With DFT (PBEsol), we obtain for monoclinic HfTa<sub>2</sub>Nb<sub>2</sub>C<sub>5</sub> (Cm) ((001) biaxial strain, ε = +0.8%) a volume of 11.3 Å³ per atom.

With PET-OMAD-S (machine-learned potential), we obtain for trigonal GaAl<sub>7</sub>N<sub>8</sub> (P3m1) an energy of formation of -1.38 eV per atom.

Calculations on cubic Cd<sub>4</sub>Te<sub>3</sub>Se (Pm-3m) with DFT (PBE) yield a volume of 27.8 Å³ per atom.

With rev-vdW-DF2, we obtain for orthorhombic Sr<sub>2</sub>Pb<sub>2</sub>O<sub>3</sub>S (Fmm2) a longest distance from S to its first shell of neighbours of 2.861 Å.

Calculations on orthorhombic Li<sub>8</sub>TiGeO<sub>8</sub> (Amm2) with DFT (PBE) yield a mean electron mass of 0.97 electron masses.

With DFT (PBE), we obtain for tetragonal W<sub>6</sub>PtPd (P4/mmm) an energy of formation of 0.10 eV per atom.

With DFT (PBE), we obtain for K3CoF6 (Fm-3m) (+4.5% biaxial strain in the (001) plane) a net moment of 0.40 μB per atom.

Calculations on monoclinic MgZnW<sub>2</sub>O<sub>8</sub> (P2) with DFT (PBE) yield a lattice constant a of 4.738 Å, a lattice constant b of 5.780 Å, a lattice constant c of 4.982 Å, a density of 7.124 g/cm³, a mean distance to the nearest neighbour of 1.893 Å and a β of the conventional cell of 90.64 °.

Calculations on monoclinic AuCu<sub>7</sub>O<sub>4</sub> (P2/m) with MACE-MPA-0+D3(BJ) (machine-learned potential) (remark: doubtful: it relaxed to a cell whose proportions differ from the given one's by over 8%) yield a volume of 13.2 Å³ per atom.

Calculations on tetragonal CaCu<sub>2</sub>O<sub>2</sub> (I4<sub>1</sub>/amd) (under biaxial strain of +2% in the (001) plane, other dimensions fixed) with DFT (PBE) (remark: doubtful) yield a mean in-plane stress, positive in tension of 2.550 GPa.

Calculations on tetragonal PtPdAu<sub>6</sub> (P4/mmm) ((001) biaxial strain, ε = +2.4%) with EAM (force field) yield a volume of 16.6 Å³ per atom.

Calculations on rhombohedral Mg<sub>2</sub>GeSiO<sub>6</sub> (R3) with mBJ (remark: doubtful) yield a hole mass (harmonic mean over directions) of 2.721 m_e.

Calculations on trigonal W<sub>2</sub>SeTe<sub>3</sub> (P3m1) (P3m1 ordering, 7% unlike pairs) with HSE06 hybrid DFT yield a calculated band gap of 1.19 eV.

With DFT-LDA, we obtain for hexagonal CsMnI<sub>3</sub> (P6<sub>3</sub>/mmc) (under biaxial strain of +3% in the (0001) plane, other dimensions fixed) a calculated band gap of 1.99 eV.

Calculations on Pb3SiGe4 (P3m1) with r2SCAN meta-GGA yield a calculated band gap of 0.00 eV.

With DFT (PBEsol), we obtain for tetragonal SnF<sub>2</sub> a static permittivity of 17.5.

With DFT (PBE), we obtain for trigonal GaAlBi<sub>2</sub> (P3m1) ((0001) biaxial strain, ε = +3%) a density of states within about 0.2 eV of the Fermi level of 0.064 states/eV per atom.

With LDA (VWN), we obtain for hexagonal BP (P-6m2) ((0001) biaxial strain, ε = +1%) (remark: doubtful: the k-points may have missed a band edge, or a crossing of bands) a hole mass (harmonic mean over directions) of 0.361 m_e.

Calculations on monoclinic Zn<sub>2</sub>PbSn (Pm) (under biaxial strain of +2% in the (001) plane, other dimensions fixed) with DFT (PBE) yield a mean distance to the nearest neighbour of 2.809 Å, a shortest distance from Sn to its first shell of neighbours of 2.999 Å and a longest distance from Sn to its first shell of neighbours of 3.147 Å.

Calculations on 2H-WSe<sub>2</sub> (pressure: 0.5 GPa) with DFT-LDA yield a volume of 19.4 Å³ per atom. In the lab, WSe2 (P63/mmc) at ambient pressure shows a volume of 20.26 Å³/atom (diffraction).

With PBE+D3(BJ), we obtain for trigonal Mo<sub>3</sub>WS<sub>5</sub>Se<sub>3</sub> (P3m1) ((0001) biaxial strain, ε = -1.6%) a volume of 17.7 Å³ per atom.

Calculations on orthorhombic Se (Pmma) with DFT-LDA (remark: doubtful) yield a mean Fermi velocity of 11.82 10⁵ m/s.

With DFT (PBE), we obtain for orthorhombic TiSiO<sub>4</sub> (Cmmm) (uniaxially strained by -2.25% along [100]) (remark: without LO-TO splitting) a top optical phonon of 844 cm⁻¹.

With DFT-LDA, we obtain for rock-salt TiN (Fm-3m) a volume of 9.1 Å³ per atom. When TiN (Fm-3m) is measured, the volume is 9.51 Å³/atom (diffraction).

With HSE06@PBE, we obtain for BaSnF6 (R-3) a calculated smallest direct gap of 7.772 eV.

Calculations on tetragonal Na<sub>3</sub>Ag<sub>2</sub>F<sub>5</sub> (I4/mmm) with DFT (PBEsol) yield a volume of 13.3 Å³ per atom.

With r2SCAN meta-GGA, we obtain for Ag4MnVO6 (C2/c) a net moment of 0.33 μB per atom.

Calculations on cubic Sn (Pm-3m) with DFT (PBEsol) (remark: doubtful) yield a density of states within about 0.4 eV of the Fermi level of 0.577 states/eV per atom.

With DFT (PBE), we obtain for B1 KCl a calculated band gap of 5.04 eV. In the lab, it shows a band gap of 8.7 eV.

Calculations on YScAlN3 (I4mm) (at 3 GPa) with DFT (PBE) yield a lattice constant a of 3.249 Å, a lattice constant c of 13.41 Å, a density of 4.759 g/cm³, a mean distance to the nearest neighbour of 2.065 Å, a shortest distance from Y to its first shell of neighbours of 2.274 Å and a longest distance from Y to its first shell of neighbours of 2.424 Å.

Calculations on orthorhombic YCrO<sub>3</sub> (ferromagnetic (001) sheets with alternating magnetization) with HSE06 hybrid DFT yield a net moment of 0.00 μB per atom.

Calculations on TlGaSb2 (P4/mmm) with DFT (PBEsol) yield a calculated band gap of 0.00 eV.